First-principles data

Q: What does HSE12s give for the S(Te) defect in kesterite ZnCu2GeTe4 (1 of 16 replaced) (remark: doubtful)?
A: The calculated widest gap near the Fermi level is 0.653 eV.

Task: estimate the r2SCAN+D3(BJ)-ATM result for the neutral V(S) defect (site 8 of 8) in Zn5Hg2MgS8 [P3m1] (supercell size: 48 atoms).
Answer: calculated widest gap near the Fermi level 1.213 eV and calculated gap between filled and empty levels 1.213 eV

Q: What does r2SCAN+D3(BJ) give for Mg6SSe5 [C2/m]?
A: The calculated widest gap near the Fermi level is 2.580 eV and the calculated gap between filled and empty levels is 2.580 eV.

Q: What does DFT-HSE06 give for a neutral Zn vacancy (site 3 of 5) in MgZn5S2Se4 [Cm] (24-atom cell)?
A: The calculated widest gap near the Fermi level is 2.473 eV, the calculated gap between filled and empty levels is 0.000 eV, the net spin moment of the cell is 2 μB and the largest spin moment on one atom is 0.345 μB.

Task: estimate the DFT-HSE06 result for N substituting for P (site 4 of 4) in In3Al3P4As2 [P3m1] (1 in 12).
Answer: calculated widest gap near the Fermi level 0.890 eV and calculated gap between filled and empty levels 0.890 eV

Q: What does r2SCAN+D3(BJ)-ATM give for the Tl(In) defect (site 1 of 2) in Al2GaIn3Sb6 [P2] (1 of 6 replaced)?
A: The calculated widest gap near the Fermi level is 0.501 eV and the calculated gap between filled and empty levels is 0.501 eV.

Task: estimate the DFT-HSE06 result for the neutral P(Zn) defect in Zn2AcPN4 [I-42m] (supercell size: 32 atoms).
Answer: calculated widest gap near the Fermi level 1.442 eV, calculated gap between filled and empty levels 1.442 eV, net spin moment of the cell 1 μB and largest spin moment on one atom 0.267 μB

Q: What does DFT-HSE06 give for Mo substituting for P in Ag3PS4 [Pmn21] (1 in 4) (remark: doubtful)?
A: The calculated widest gap near the Fermi level is 0.940 eV.
As measured, undoped Ag3PS4 (Pmn21) has a band gap of 2.43 eV (powder, diffuse reflectance).

Task: estimate the rVV10 result for the In(Si) defect in CdI2-type silicon disulfide [P-3m1] (1 of 9 replaced).
Answer: calculated widest gap near the Fermi level 1.040 eV and calculated gap between filled and empty levels 0.000 eV

Task: estimate the DFT-HSE06 result for the neutral H(i) defect in SnCd6O8 [Fm-3m] (supercell size: 30 atoms).
Answer: calculated widest gap near the Fermi level 1.086 eV and calculated gap between filled and empty levels 0.000 eV

Task: estimate the HSE06+D3(BJ) result for BiSc2SbTe6 [P1].
Answer: calculated widest gap near the Fermi level 1.061 eV and calculated gap between filled and empty levels 1.061 eV

Task: estimate the DD-RSH-CAM result for sodium orthotitanate [P-1].
Answer: calculated widest gap near the Fermi level 7.276 eV and calculated gap between filled and empty levels 7.276 eV